First-principles data

We ran MACE-MPA-0+D3(BJ) (machine-learned potential) on GaAlSe3 (No. 31) (remark: without LO-TO splitting) and found that its highest zone-center phonon is 400 cm-1. We ran PBEsol on rock-salt CsCl (No. 225) (-1% uniaxial deformation along [110]) (remark: without LO-TO splitting) and found that its highest zone-center phonon is 100 cm-1. When CsCl (Pm-3m) is measured, the highest zone-centre phonon is 101 cm⁻¹ (film, far-infrared transmission). When BN (No. 216) (+3% uniaxial deformation along [111]) is calculated with CHGNet 0.3.0 (machine-learned potential) (remark: without LO-TO splitting), the highest zone-center phonon is 787 cm-1. Experimentally, unstrained BN (zinc blende, F-43m) has a highest zone-centre phonon of 1055 cm⁻¹ (UV Raman). When MgSiN2 (P3m1) is calculated with PET-MAD-S 1.6 (machine-learned potential) (remark: without LO-TO splitting), the highest zone-center phonon is 1070 cm-1. As measured, MgSiN2 (wurtzite-derived orthorhombic, Pna21) has a highest zone-centre phonon of 1026 cm⁻¹ (powder, Raman). We ran revPBE on Si2GeSn (No. 115) (under biaxial strain of +2% in the (001) plane) (remark: without LO-TO splitting) and found that its highest zone-center phonon is 356 cm-1. When NbNBr (No. 65) is calculated with PET-OMat-S (machine-learned potential) (remark: without LO-TO splitting), the highest zone-center phonon is 772 cm-1. We ran PET-MAD-S 1.6 (machine-learned potential) on ThZn2 (No. 191) (applied [1-100]–[11-20] shear of +1.2%) (remark: without LO-TO splitting) and found that its highest zone-center phonon is 174 cm-1. When AlBAs2 (No. 160) (ε = +3% along [0001], all other strain components zero) is calculated with LDA (remark: without LO-TO splitting), the highest zone-center phonon is 605 cm-1.